Formula  Symmetry  Case  Theory  Remark  Result  experiment
RuNb2Ta2  I4/mmm  -  MACE-MPA-0 (machine-learned potential)  -  bulk elastic modulus 248 GPa  -
CoSbTe  P2_13  -  SevenNet-0 (machine-learned potential)  -  bulk elastic modulus 99 GPa  -
Zn2MgSeTeS  Cm  -  PBEsol  -  enthalpy of formation -0.76 eV/atom  -
Co2FePb  Fm-3m  -  HSE06  -  lowest zone-centre optic mode frequency (negative when imaginary) 125.5 cm-1  -
Ba4H4At3Cl  I4mm  -  PET-MAD-S 1.6 (machine-learned potential)  -  arithmetic mean of the Voigt and Reuss shear moduli 11.47 GPa; polycrystalline Young's modulus (Hill) 28.39 GPa; largest normal-mode wavenumber at the simulation cell's Brillouin-zone center 934.1 cm-1; formation energy referenced to the P4/nmm phases of BaHAt and BaHCl 24.28 meV atom⁻¹; ν (Hill average) 0.238; polycrystalline longitudinal sound velocity 2.458 km/s  -
Ga2Cd3ZnSr2Si2  C2  -  SG4  -  volume 21.4 Å³/atom  -
CrCu2S4  I-42m  -  HISS  -  calculated min. direct gap 1.631 eV  -
SnInCu  P2_1/m  -  PBEsol  -  bulk elastic modulus 65 GPa  -
Ga2MgSe2Te2  P1  -  LDA  -  effective mass of electrons 0.15 m_0  -
9R-RuBaO3  -  +1.6% uniaxial strain along [0001]  HSE12s+SOC  -  volume 13.8 Å³/atom  unstrained RuBaO3 (R-3m): volume 13.78 Å³/atom (diffraction)
SnZrS4  P2/m  -  HSE06+D3(BJ)  -  calculated min. direct gap 1.369 eV; hole effective mass m_h* harmonically averaged over directions 0.507 m_0  -
ZrNbN2  P4/mmm  +1.12% shear strain between [110] and [001]  HSE06  without LO-TO splitting  highest-frequency Γ mode without LO–TO splitting 537 cm-1  -
Zn2PdNiAs2  P-4m2  -1.5% uniaxial strain along [100]  r²SCAN  -  volume 16.0 Å³/atom  -
Al3GaInAs5  R3m  -  PBEsol  -  lowest zone-centre optic mode frequency (negative when imaginary) 38.60 cm-1; lattice thermal conductivity (κ_xx + κ_yy + κ_zz)/3 at room temperature 18.71 W m-1 K-1; κ_ph(300 K) perpendicular to the c axis 22.89 W m-1 K-1; mean phonon thermal conductivity κ_ph at room temperature, excluding phonon-isotope scattering 18.78 W m-1 K-1  -
Ag4TiS4  I-42m  -  PBEsol  doubtful  hole effective mass m_h* harmonically averaged over directions 1.193 m_0; polycrystalline transverse sound velocity 1.655 km/s; Debye characteristic temperature from elastic data 201.8 K  -
InSc2YN4  P4mm  +2.25% biaxial strain in the (001) plane  PET-OMAD-S+D3(BJ) (machine-learned potential)  -  volume 12.4 Å³/atom  -